At the r2SCAN level, the (001) surface of ScIr2Ga [P4/mmm] (ending in half a plane of ScGa over 2 Ir) shows an electron work function of 3.03 eV. At the r2SCAN+rVV10 level, a random alloy of Cu0.5Ag0.5AlTe2 [No. 122] shows a mixing energy of 5.7 meV atom⁻¹, a symmetric Margules parameter W of 0.092 eV per shared site, a mass density of 5.34 g cm⁻³ and a deviation from Vegard's law, (V − V_Vegard)/V_Vegard of -0.1 %. At the CCSD(T) embedded in RPA+ level, Cl vacancy diffusion in fluorite-type SrCl2 (q=+1) shows an E_mig for a single NN jump of 3.50 Å of 0.22 eV. According to r2SCAN, a (110)-oriented surface of cubic NbNi4Rh [No. 216] (terminated by half a layer of Ni, with NbNi2Rh beneath) has a local moment on the nickel atoms nearest the surface of 0.66 μB and a local moment on the rhodium atoms nearest the surface of 0.28 μB. At the r2SCAN level, monoclinic Ta2Cr2C3 [No. 12] shows a nearest-neighbour bond length d(Cr–C) of 1.98 Å and a nearest-neighbour bond length d(Ta–C) of 2.16 Å. In the lab, SiP (Cmc21) shows a band gap of 1.71 eV. At the r2SCAN+rVV10 level, SiP [C2/m] shows a calculated energy band gap of 1.17 eV. According to r2SCAN with HSE06 band edges, a Zn self-interstitial (Zn_i) in scheelite-type SrZnF4 (in the growth regime where the defect forms most readily) (remark: further charges may be stable) has a formation energy in the +2 charge state with the Fermi level at the valence band maximum of -8.36 eV, a formation energy in the +1 charge state with the Fermi level at the valence band maximum of -2.24 eV and a formation energy in the 0 charge state with the Fermi level at the valence band maximum of 2.40 eV. At the HSE06 level, a (100)-oriented surface of orthorhombic Sr4Mn3O10 [No. 64] (terminated by half a layer of O, with 2 O and Sr4Mn3O4 beneath, from the bulk band edges) shows an electron affinity (EA) of 3.35 eV.